With r2SCAN+rVV10, we obtain for GeCN₃H₆I₃ [P2₁/c, No. 14] a formation energy of -0.4 eV/atom.
With r2SCAN, we obtain for Cu₂GeS₄Sr (0001) [P3₂21, No. 154] a surface energy of 0.6 J/m2.
With r2SCAN+U, we obtain for MoO₅U [Pcca, No. 54] an energy to give off O2 of 3.81 eV per molecule and a mass that the first step gives off as O2 of 1.9 %.
Calculations on Au₅Ca (100) [F4̄3m, No. 216] with r2SCAN yield a work function of 4.7 eV.
Calculations on Bi₃NbO₇ (001) [C222₁, No. 20] with r2SCAN yield a surface energy of 0.5 J/m2.
With r2SCAN, we obtain for CoGeHo [Pnma, No. 62] a density of 9.47 g/cm³, an energy above competing phases of 10 meV/atom and a states at Fermi level of 0.84 per eV per atom.
Calculations on interstitial O in Zr3NiAs2 [Pnma] with r2SCAN yield a binding energy of one added O atom of 4.73 eV, a volume that one added O atom takes up of 5.9 Å³ and a change of the cell's net moment with one O atom added of 0.00 μB.
Calculations on AuCdCsS₂ [Cmme, No. 67] with r2SCAN yield a net magnetic moment of 0.0 μB/atom.
Calculations on TlSrCl3 [Cmcm] with r2SCAN+rVV10 yield an elongation of the equilibrium shape of 1.2, a flatness of the equilibrium shape of 1.385, a share of the equilibrium shape on its main form of face of 29 %, a mean surface energy of the equilibrium shape of 0.31 J/m², a formation energy of a 5 nm particle of -2.131 eV per atom and a sphericity of the equilibrium shape of 0.89.
Calculations on F₄₈K₈Li₈Pb₇Sn [P312, No. 149] with PBE0 yield a density of 3.94 g/cm³ and an energy above competing phases of 0 meV/atom.
With r2SCAN+rVV10, we obtain for cadmium telluride (CdTe) a binding energy of a hydrogen-like donor of 11.7 meV, an orbital radius of a hydrogen-like donor of 58.7 Å and a static permittivity that screens a point charge of 10.5.
Calculations on Be₂₆NiSe₂₇ (110) [F4̄3m, No. 216] with r2SCAN yield an ionization energy of 6.1 eV.
With r2SCAN, we obtain for TmPt5 [Cmmm] (remark: 4f moments left out) a net magnetic moment of 0.0 μB/atom.
Calculations on BaBiO2Cl [Cmcm] with DD-r2SCANH with spin-orbit coupling yield a computed band gap of 5.1 eV. Experimentally, BaBiO2Cl (Cmcm) has a band gap of 3.71 eV (powder, UV-vis diffuse reflectance).
With r2SCAN, we obtain for La₁₂MgNi₆ [Im3̄, No. 204] a shear modulus of 14 GPa and a Young's modulus of 37 GPa.
With HSE06 with spin-orbit coupling where it matters, averaged at 300 K, over all directions, we obtain for aluminum antimonide (AlSb) a mean hole mass in HSE06 of 0.38 mₑ. Experimentally, it has a hole mass of 0.4 m_e (mean value).